Simulation summary

Compound	Symmetry	Case	Theory	Remark	Result	measured
HgGa4P4S	R3m	-	AM05	doubtful: it includes the strain energy of another functional's geometry	formation energy per atom -0.38 eV per atom	-
ordered In0.4Ga0.6As0.4Sb0.6	R3m	+0.5% biaxial strain parallel to (10-10)	r2SCAN0	-	average volume per atom 28.4 Å^3/atom	-
Mn2CoZn	P4mm	-	PBEsol+SOC	-	magnetic moment 1.67 μ_B/atom	-
NbRuIrCo	Pmmm	+1.6% biaxial strain in the (001) plane	PBEsol+SOC	-	calculated energy gap 0.00 eV	-
KHSe	R3m	-	LDA	without LO-TO splitting	highest optical phonon frequency at Γ 2252 cm-1	-
ZnScAsSe	R3m	-	PET-OMat-S (machine-learned potential)	-	wavenumber of the lowest-lying optical phonon at the Brillouin zone centre (negative if imaginary) 38.56 cm-1	-
ordered InAlTe1.5S1.5	Cm	-	HSE06+D3(BJ)	-	calculated energy gap 0.97 eV	-
MgGa2SiP4	I-42m	-	PET-OMat-S+D3(BJ) (machine-learned potential)	-	average volume per atom 20.4 Å^3/atom	-
fluorite CeO2	-	-4.5% biaxial strain parallel to (110)	r2SCAN	without LO-TO splitting	highest optical phonon frequency at Γ 519 cm-1	unstrained CeO2 (fluorite, Fm-3m): highest zone-centre phonon = 465 cm⁻¹
Ta3NbW4	Cmmm	-	r2SCAN	-	ρ(300 K) 7.3 μΩ cm	-
tungstenite (WS2)	P63/mmc	+2.25% [0001]/[1-100] shear strain	MN12-SX	-	calculated energy gap 1.61 eV	unstrained WS2 (P63/mmc): band gap = 1.3 eV (approximate)
Pd2CuAl3	P-3m1	-	PBEsol	-	(ρλ)_c 16.03 10⁻¹⁶ Ω m²	-
Cd4HgS4Te	Imm2	+2% biaxial strain in the (001) plane, other dimensions held	r2SCAN	-	elastic strain energy 7.785 meV/atom; mean in-plane stress (negative in compression) 2.180 GPa	-
ordered GeS1.5Se0.5	Pm	-	HSE06	-	calculated minimum direct band gap 1.020 eV; mh* (harmonic average over directions) 0.472 mₑ	-
Au3GaSb2	I4/mmm	-	r2SCAN	-	DOS near EF (about ±0.2 eV) 0.358 states/eV per atom	-
TaMoIr10	C2/m	-	HSE06	-	average volume per atom 14.3 Å^3/atom	-
TiMo3Se2Te6	P3m1	+2% axial strain along [1-100] at fixed cross-section	r2SCAN+rVV10	without LO-TO splitting	highest optical phonon frequency at Γ 319 cm-1	-
Cs2Li2Cd2Te3Se	C2	-	HSE06	-	mean separation ⟨d⟩ between tellurium and its 4 closest neighbors 2.862 angstrom; mean separation ⟨d⟩ between selenium and its 4 closest neighbors 2.674 angstrom	-
Ru3Rh2Al5	P2/m	-	PBEsol	-	K0 217 GPa	-
CaLaSbTe	R3m	-	LDA	doubtful: the gap is so narrow that the bands may be inverted	mh* (harmonic average over directions) 0.472 mₑ	-
TiPd2	I4/mmm	-2% [001] uniaxial strain	SOGGA11	-	DOS near EF (about ±0.2 eV) 0.744 states/eV per atom; avg. Fermi velocity vF 3.033 10⁵ m/s; elastic strain energy 2.590 meV/atom; uniaxial stress (tension positive) -2.504 GPa	-
CoPd3	I4/mmm	-	WC	-	DOS near EF (about ±0.2 eV) 1.164 states/eV per atom; avg. Fermi velocity vF 2.883 10⁵ m/s; electron spin polarization in an energy window around EF -61.82 %; maximum local spin moment 2.110 μ_B	CoPd3 (alloy, Fm-3m): ordered moment = 2 μB (for Co, neutron diffuse scattering)
LiRuF6	P312	-	PBEsol	doubtful	mh* (harmonic average over directions) 5.094 mₑ	-
ordered Ta0.5Nb0.5P	Pmm2	+1.5% (010) biaxial strain, out-of-plane dimension fixed	r2SCAN+rVV10+SOC	-	DOS near EF (about ±0.2 eV) 0.099 states/eV per atom; elastic strain energy 9.957 meV/atom; mean in-plane stress (negative in compression) 6.532 GPa	-
BaSrMgB2S6	Cm	-1% biaxial strain parallel to (100)	r2SCAN	-	average volume per atom 21.6 Å^3/atom	-
AlAs	-	+3% [001]/[110] shear strain	RS-DDH	-	calculated minimum direct band gap 2.644 eV	unstrained AlAs (zincblende, F-43m): smallest direct gap = 3.02 eV (300 K)
ordered YSc0.5In0.5N2	Cmmm	external pressure of 2 GPa	HSE06	-	calculated minimum direct band gap 1.900 eV	-
Ag2CuGaF6	C2/m	-	TASK	-	calculated minimum direct band gap 2.242 eV	-
CuInSSe	I212121	-0.75% [001] uniaxial strain	r2SCAN+SOC	-	elastic strain energy 0.173 meV/atom; uniaxial stress (tension positive) -0.319 GPa	-
SrBa2Br5Cl	Cm	-	HSE06	-	calculated minimum direct band gap 5.734 eV	-
Ba3Sr3Zn2	Immm	-	BEEF-vdW	-	average volume per atom 45.7 Å^3/atom	-
TiPt2S3Se3	Cm	-2.25% (001) biaxial strain, out-of-plane dimension fixed	RS-DDH	-	calculated energy gap 0.74 eV	-